Simulation summary

FeSb3 [Im-3], on the lattice of RhSb3 / PBE / electronic density of states near the Fermi level (within about 0.4 eV): 0.699 states/eV per atom / spin polarisation near the Fermi level: -75.64 % / highest spin moment of any atom: 1.195 μ_B
V₆TaN₇ [R3̄, No. 148] / r2SCAN / electronic density of states near the Fermi level (within about 0.4 eV): 0.654 states/eV per atom
Pd₂Mn [Pnma, No. 62], uniaxially strained by +1% along [001] / PBEsol / electronic density of states near the Fermi level (within about 0.4 eV): 0.555 states/eV per atom / highest spin moment of any atom: 3.770 μ_B / strain energy: 0.856 meV per atom / applied uniaxial stress (σ > 0 for tension): 1.894 GPa [measured: unstrained Pd2Mn (orthorhombic, Pnma): ordered moment = 4 μB (powder, for Mn, sample with 32 at% Mn, neutron diffraction)]
Ge3Si5C4 [Pm], +1.2% biaxial strain in the (100) plane / PBE / electronic density of states near the Fermi level (within about 0.4 eV): 0.178 states/eV per atom / average in-plane normal stress (+ tensile, − compressive): 2.000 GPa
Fe₃Li₂TeO₈ [P6₃mc, No. 186], +4.5% equibiaxial strain in (0001) / PBE+D2 / electronic density of states near the Fermi level (within about 0.4 eV): 0.379 states/eV per atom / spin polarisation near the Fermi level: -62.88 % / highest spin moment of any atom: 3.656 μ_B
RuCa₂O₄ [Cmce, No. 64], uniaxially strained by +1.5% along [010] / PBEsol / electronic density of states near the Fermi level (within about 0.4 eV): 0.421 states/eV per atom / spin polarisation near the Fermi level: -9.79 % / highest spin moment of any atom: 0.839 μ_B / strain energy: 0.898 meV per atom / applied uniaxial stress (σ > 0 for tension): 1.678 GPa [measured: unstrained RuCa2O4 (S-Pbca (insulating)): ordered moment = 1.3 μB (for Ru, neutron powder diffraction)]
Pb₃C₂Ge [P6₃mc, No. 186] / r2SCAN (remark: doubtful: the average over energy may be far from the value at the Fermi level itself, and can even change the other way) / electronic density of states near the Fermi level (within about 0.4 eV): 0.271 states/eV per atom
Ti₆CN₅ [C2/m, No. 12] / WC / electronic density of states near the Fermi level (within about 0.4 eV): 0.389 states/eV per atom
Sn₆Cu₂Pd₃Co [P3̄m1, No. 164], uniaxially strained by -1% along [0001] / PBE (remark: doubtful: the average over energy may be far from the value at the Fermi level itself, and can even change the other way) / electronic density of states near the Fermi level (within about 0.4 eV): 0.501 states/eV per atom
NbMo2WSe8 [Pmm2], -0.75% biaxial strain in the (010) plane / GFN1-xTB (tight binding) / electronic density of states near the Fermi level (within about 0.4 eV): 0.393 states/eV per atom / strain energy: 0.968 meV per atom / average in-plane normal stress (+ tensile, − compressive): -1.197 GPa
CoIr₃ [Cmmm, No. 65], +2.25% equibiaxial strain in (001) / TPSS / electronic density of states near the Fermi level (within about 0.4 eV): 1.156 states/eV per atom / highest spin moment of any atom: 1.604 μ_B
Co₁₂Hf₂P₇ [P6̄, No. 174], ferromagnetically ordered / LAK / electronic density of states near the Fermi level (within about 0.4 eV): 0.358 states/eV per atom / spin polarisation near the Fermi level: 17.61 % / highest spin moment of any atom: 1.529 μ_B
TiPbLiH₆ [P4/nmm, No. 129] / rSCAN / electronic density of states near the Fermi level (within about 0.4 eV): 0.234 states/eV per atom / spin polarisation near the Fermi level: 80.04 % / highest spin moment of any atom: 0.770 μ_B
MoW₂TaS₈ [P6̄m2, No. 187] / PBEsol (remark: doubtful) / electronic density of states near the Fermi level (within about 0.4 eV): 0.172 states/eV per atom
Mo₂W₂TaC₅ [P3m1, No. 156], applied [0001]–[11̄00] shear of +4.5% / r2SCAN+SOC / electronic density of states near the Fermi level (within about 0.4 eV): 0.275 states/eV per atom
Mo₃NbS₈ [Pmm2, No. 25], -2.4% equibiaxial strain in (010) / GFN1-xTB (tight binding) (remark: doubtful: it relaxed to a cell whose proportions differ from the given one's by over 8%) / electronic density of states near the Fermi level (within about 0.4 eV): 0.296 states/eV per atom / strain energy: 10.91 meV per atom / average in-plane normal stress (+ tensile, − compressive): -4.597 GPa